DFT results

orthorhombic CS2 (space group Cmce, No. 64)
functional: HSE06+D3
lattice constant a: 6.636 Å
lattice constant b: 5.601 Å
lattice constant c: 9.527 Å
density: 1.428 g/cm³
mean distance to the nearest neighbour: 1.542 Å
shortest distance from C to its first shell of neighbours: 1.542 Å
measured: a = 6.344, b = 5.524, c = 8.997 Å (single crystal, 143 K, single-crystal X-ray diffraction, on the paper's own axes), density = 1.554 g/cm³

Y6N5F (space group C2/m), -2% biaxial strain in the (001) plane
functional: r2SCAN
lattice constant a: 5.887 Å
lattice constant b: 10.19 Å
lattice constant c: 6.043 Å
density: 6.034 g/cm³
mean distance to the nearest neighbour: 2.355 Å
shortest distance from N to its first shell of neighbours: 2.310 Å

monoclinic ZrHfSeO5 (space group Pm, No. 6), uniaxially strained by -1% along [010]
functional: HSE06+D3
lattice constant a: 4.052 Å
lattice constant b: 3.242 Å
lattice constant c: 8.162 Å
density: 6.664 g/cm³
mean distance to the nearest neighbour: 1.908 Å
shortest distance from Hf to its first shell of neighbours: 2.130 Å

rhombohedral BiCaBaBr (space group R-3m, No. 166), uniaxially strained by -3% along [1-100]
functional: r2SCAN
lattice constant a: 5.202 Å
lattice constant c: 39.62 Å
density: 4.900 g/cm³
mean distance to the nearest neighbour: 3.212 Å
shortest distance from Bi to its first shell of neighbours: 3.170 Å
longest distance from Bi to its first shell of neighbours: 3.763 Å

tetragonal Cd3BeS4 (space group I-42m, No. 121), uniaxially strained by +1% along [110]
functional: HSE06
lattice constant a: 5.663 Å
lattice constant c: 11.06 Å
density: 4.442 g/cm³
mean distance to the nearest neighbour: 2.289 Å
shortest distance from S to its first shell of neighbours: 2.132 Å
longest distance from S to its first shell of neighbours: 2.138 Å

triclinic C8H10N14O4 (space group P-1, No. 2), biaxially strained by +1% in the (001) plane
functional: HSE06+D3
lattice constant a: 5.425 Å
lattice constant b: 6.927 Å
lattice constant c: 10.41 Å
density: 1.675 g/cm³
mean distance to the nearest neighbour: 1.176 Å
shortest distance from H to its first shell of neighbours: 1.015 Å

orthorhombic Al3Ga3N5P (space group Pmm2, No. 25)
functional: r2SCAN
lattice constant a: 3.270 Å
lattice constant b: 3.275 Å
lattice constant c: 13.64 Å
density: 4.446 g/cm³
mean distance to the nearest neighbour: 1.962 Å
shortest distance from Ga to its first shell of neighbours: 1.964 Å

tetragonal PdHf (space group P4/nmm, No. 129)
functional: r2SCAN
lattice constant a: 3.402 Å
lattice constant c: 6.279 Å
density: 13.02 g/cm³
mean distance to the nearest neighbour: 2.749 Å
shortest distance from Hf to its first shell of neighbours: 2.749 Å
longest distance from Hf to its first shell of neighbours: 3.402 Å